DFT results

Task: estimate the DFT-LDA result for cubic AlP (aluminum phosphide) in F-43m, no. 216 (at the lattice parameters of AlAs).
Answer: mean electronic dielectric constant ε∞ 8.685, long-wavelength refractive index n∞ averaged over polarisation directions 2.947 and double refraction (ne − no) 0.000
Experiment gives unstrained AlP (F-43m) an electronic permittivity of 7.54. Experiment gives unstrained AlP (zincblende, F-43m) a refractive index of 3 (300 K).